Computed values

According to PBE+D3(BJ), an ultrathin sheet of ordered AlSe0.5S0.5 (space group R3m) (1 ML) has a cleavage energy of 0.28 J m-2. At the PET-OMAD-S (machine-learned potential) level, a neutral H interstitial in SiGe (space group P1) (32-atom cell, Si-rich) shows a formation enthalpy of 1.13 eV. At the HSE06@PBE level, a neutral aluminum-on-indium antisite defect (AlIn) in ordered In0.25Ga0.25Al0.5N (space group Pm) (32-atom host supercell) shows a calculated width of the largest electronic gap close to E_F of 3.385 eV and a calculated energy separation between the highest filled and lowest empty states of 3.385 eV. According to r2SCAN, FeNiSi (space group Cmcm) (remark: not the ground state) has a net magnetic moment μ of 0.76 μB per atom. According to GLLB-SC, an ultrathin sheet of ordered WSe1.5Te0.5 has a directional harmonic mean hole mass ⟨1/m_h*⟩⁻¹ of 0.430 m0. According to PET-OMAD-S (machine-learned potential), a (11-20)-oriented surface of TiAl (titanium monoaluminide) (space group P-6m2) (d_slab = 5.7 Å) has a surface energy per unit area of 1.65 J m-2. At the HSE06+D3(BJ)-ATM level, a (100)-oriented surface of LaAgOS (lanthanum silver oxysulfide) (space group P4/nmm) (d_slab = 16.4 Å) shows a valence band maximum below the vacuum level of 4.51 eV. According to HSE06, an ultrathin sheet of α-tin(II) selenide (space group Pnma) (1 ML) has a conduction band minimum below the vacuum level of 3.24 eV. When SnSe (orthorhombic (GeS-type, Pnma)) is measured, the electron affinity is 4.03 eV ((100) face, photoemission plus optical absorption).